Within RS-DDH, zircon-type gadolinium vanadate is found to have a theoretical largest energy gap near the Fermi level of 4.995 eV, a theoretical gap between the highest occupied and lowest unoccupied levels of 4.995 eV and a highest spin moment of any atom of 6.940 μB.
Within hybrid DFT (HSE06), a sheet of Zr6PS9Te2 (close pair) is found to have a theoretical largest energy gap near the Fermi level of 1.408 eV and a theoretical gap between the highest occupied and lowest unoccupied levels of 1.408 eV.
The Ga_Zn defect (site 4 of 4) in Zn6SSe5 (R3, #146) (1/24 substitution) was studied in DD-RSH-CAM, where its theoretical largest energy gap near the Fermi level equals 2.213 eV and its highest spin moment of any atom equals 0.171 μB.
Within hybrid DFT (HSE06), the Sc_Ta defect in trirutile-type nickel tantalate (1/8 substitution) (remark: doubtful) is found to have a theoretical largest energy gap near the Fermi level of 1.506 eV.
Within MS-B86bl, the Ag_Cu defect in Ba2Cu2Cd2S5 (C2/m, #12) (1/6 substitution) is found to have a theoretical largest energy gap near the Fermi level of 1.302 eV and a theoretical gap between the highest occupied and lowest unoccupied levels of 1.302 eV. As measured, undoped Ba2Cu2Cd2S5 (C2/m) has a band gap of 2.21 eV (UV-vis diffuse reflectance).
Within DFT (r2SCAN), the Ba_La defect (7-fold site) in monoclinic lanthanum oxyorthosilicate (1/8 substitution) is found to have a theoretical largest energy gap near the Fermi level of 4.798 eV and a theoretical gap between the highest occupied and lowest unoccupied levels of 0.196 eV. When La2SiO5 (P21/c) is measured, the optical gap is 4.94 eV (undoped, indirect-allowed Tauc plot, diffuse reflectance).
alpha-lead dioxide (Pbcn, #60) was studied in M05-2X (remark: doubtful), where its theoretical largest energy gap near the Fermi level equals 3.073 eV and its theoretical gap between the highest occupied and lowest unoccupied levels equals 3.073 eV. Experiment gives PbO2 (β, P42/mnm) an optical gap of 1.7 eV.
The O_i^{0} defect in W2CrTeO12 (P1, #1) (supercell size: 32 atoms) was studied in DD-r2SCANH, where its theoretical largest energy gap near the Fermi level equals 2.017 eV, its theoretical gap between the highest occupied and lowest unoccupied levels equals 2.017 eV, its total spin moment per cell equals 2 μB and its highest spin moment of any atom equals 0.904 μB.